crystal; space group; case; functional; remark; result; observed
Al₂As₂InN; I4̄m2, no. 119; -; PBE; -; E_f -0.31 eV atom⁻¹; -
hexagonal diamond Si; P63/mmc; +1% uniaxial strain along [11-20]; HSE06; -; calculated smallest direct gap 1.589 eV; unstrained Si (Fd-3m): smallest direct gap = 3.4 eV (300 K)
vanadium mononitride; P6̄m2, no. 187; on the lattice of TaN; PBE; -; bulk elastic modulus 92 GPa; VN (B1, Fm-3m): bulk modulus = 268 GPa (film on MgO substrate, may not reflect bulk value)
graphite (C); P63/mmc; -1% biaxial strain in the (0001) plane; LDA; -; atomic volume 8.1 Å^3/atom; unstrained C (P63/mmc): volume = 8.82 Å³/atom (diffraction)
ordered Ga₀.₅Al₀.₅As; P3m1, no. 156; -; GFN1-xTB (tight binding); -; atomic volume 22.8 Å^3/atom; -
cubic niobium mononitride; -; -; r²SCAN; -; "ρ_calc 8.276 g/cm3; nearest-neighbor distance averaged over all atoms 2.205 Å; lattice parameter a 4.411 Å; shortest Nb nearest-neighbor distance 2.205 Å"; density = 8.4 g/cm³ (fcc, 298 K), a = 4.39 Å (δ, cubic)
CuNb; I4₁/amd, no. 141; -; PET-MAD-S 1.6 (machine-learned potential); without LO-TO splitting; highest phonon wavenumber at q = 0 (without LO–TO splitting) 218 1/cm; -
B2 AlIr; Pm3̄m, no. 221; -1.5% biaxial strain in the (001) plane; optB86b-vdW; doubtful; average electron speed at the Fermi level 3.835 10⁵ m/s; -